Simulation summary

With hybrid DFT (HSE06), we obtain for a (110) slab of zinc blende mercury(II) selenide [No. 216] (13.0-Å-thick slab) an ionization energy of 5.78 eV. Measurements on HgSe (F-43m) find an ionisation energy of 5.8 eV (photoelectric threshold).
With MACE-MPA-0 (machine-learned potential), we obtain for Ba3Zn3As2TeO14 [P321] a shear modulus (Hill average) of 29.54 GPa, a Young's modulus (Hill average) of 78.10 GPa, an elastic constant C11 of 96.52 GPa, an elastic constant C12 of 50.20 GPa, an elastic constant C13 of 58.45 GPa and an elastic constant C33 of 149.3 GPa.
With vdW-DF-cx, we obtain for a substitutional indium impurity at the germanium site (next to 5 Ge and 5 W) in WGeSi [No. 38] (1-in-8 replacement) (remark: doubtful: it includes the strain energy of another functional's geometry) a substitution energy of 1.11 eV.
With HSE06@PBE, we obtain for the (10-10) surface of wurtzite ZnO [P63mc] (11.2 Å film) an ionization energy of 7.34 eV. When it is measured, the ionisation energy is 7.82 eV ((10-10) face).
With DFT-PBEsol, we obtain for a (100) slab of Si$_{3}$GeSn$_{2}$ [No. 44] (H-capped slab of thickness 8.2 Å) a surface energy relative to the bulk and H2 molecules of 0.230 J/m².
With DFT (LDA), we obtain for NiZnSn$_{2}$ [No. 164] (remark: doubtful: it includes the strain energy of another functional's geometry) an energy of formation of -0.10 eV/atom.
Calculations on a neutral vacancy on the tantalum sublattice (site 1 of 2) in ordered Ta$_{0.8}$Nb$_{0.2}$N [No. 187] (40-atom simulation cell, with respect to the elemental phases) with r2SCAN+SOC (remark: doubtful: it includes the strain energy of another functional's geometry) yield a defect formation energy of 3.76 eV.
With Stillinger-Weber (force field), we obtain for Zn$_{3}$CdS$_{3}$Se [No. 8] a volume of 21.8 Å³/atom.
Calculations on α-Ga2O3 [R-3c] with PBE0@PBE yield a calculated band gap of 4.77 eV. Experiment gives it a band gap of 5.1 eV (α, corundum).
With SevenNet-l3i5 (machine-learned potential), we obtain for K2WBr2Cl4 [I4/mmm] (remark: doubtful: the cell and its end members may not have kept one structure) an energy of mixing from K2WCl6 and K2WBr6 in the Fm-3m structure of 6.743 meV/atom.
With rev-vdW-DF2, we obtain for a substitutional lead impurity at the antimony site in GeBiSbS$_{4}$ [No. 160] (1-in-4 replacement) a lattice constant a of 3.907 Å, a lattice constant c of 37.98 Å, a mean distance from the doped site to its 6 nearest neighbours of 2.917 Å and a change in volume per atom of 0.445 %.
Calculations on a (001) slab of LiAgF$_{4}$ [No. 14] (4.0-Å-thick slab) with DFT-PBEsol yield a calculated band gap of 1.69 eV.